Calculations on Re3MnGa2Al2Si4 [#99] with hybrid DFT (HSE06) yield a theoretical band gap of 1.0 eV. Calculations on gallium selenide [#187] with hybrid DFT (HSE06) yield a theoretical band gap of 1.6 eV. As measured, GaSe (P-6m2) has a band gap of 2.0 eV (300 K). With hybrid DFT (HSE06), we obtain for AgCdI3 [#148] a theoretical band gap of 2.9 eV. With DFT (r2SCAN), we obtain for Na2ReO4 [#227] a theoretical band gap of 0.0 eV. Calculations on Cu2CdGeTeS3 [Cm] with r2SCAN+rVV10 yield a theoretical band gap of 0.5 eV. With hybrid DFT (HSE06), we obtain for CsRb3MgI6 [#167] a theoretical band gap of 4.4 eV. With hybrid DFT (HSE06), we obtain for Rb2CaSnO4 [Pbcm] a theoretical band gap of 4.3 eV. With hybrid DFT (HSE06), we obtain for gadolinium aluminate perovskite a theoretical band gap of 6.9 eV. As measured, it has an optical gap of 7.08 eV (host exciton energy). With DD-r2SCANH with spin-orbit coupling, we obtain for YInSe2 [#166] a theoretical band gap of 1.4 eV. Calculations on ordered Sr0.4Ca0.6F2 [#166] with hybrid DFT (HSE06) yield a theoretical band gap of 8.7 eV. Calculations on Zn6GaHfSnO4N5 [Cc] with hybrid DFT (HSE06) yield a theoretical band gap of 2.0 eV. Calculations on Cs2PdI2Cl4 [#139] with HSEsol yield a theoretical band gap of 1.8 eV. Calculations on Cs3LiMgGaAs3 [#39] with HSE06+D3 yield a theoretical band gap of 1.5 eV. Calculations on In7GaGe7O24(CO4) [P1] with hybrid DFT (HSE06) yield a theoretical band gap of 3.5 eV. With hybrid DFT (HSE06), we obtain for Ca3Sn2O7 [#36] a theoretical band gap of 4.5 eV. With HSE06 with spin-orbit coupling, we obtain for CuAlGeSiP4 [#82] a theoretical band gap of 1.5 eV. With hybrid DFT (HSE06), we obtain for Hf5Bi2H4 [I4/mmm] a theoretical band gap of 0.0 eV. Calculations on Na2Li4LaSb2As [#160] with hybrid DFT (HSE06) yield a theoretical band gap of 0.8 eV. Calculations on BaLaZr2AsO5 [P4/nmm] with G0W0 with spin-orbit coupling yield a theoretical band gap of 2.1 eV. With DFT (r2SCAN), we obtain for Li3CuHgZnSnSiS8 [#1] a theoretical band gap of 1.5 eV. Calculations on Li2MgF4 [P4122] with hybrid DFT (HSE06) yield a theoretical band gap of 10.1 eV. Calculations on Nd16O25 [#146] with hybrid DFT (HSE06) (remark: 4f levels left out) yield a theoretical band gap of 0.6 eV. With hybrid DFT (HSE06), we obtain for KTlIn2Se4 [#124] a theoretical band gap of 2.6 eV. With hybrid DFT (HSE06), we obtain for RbAlCl4 [#62] a theoretical band gap of 6.9 eV.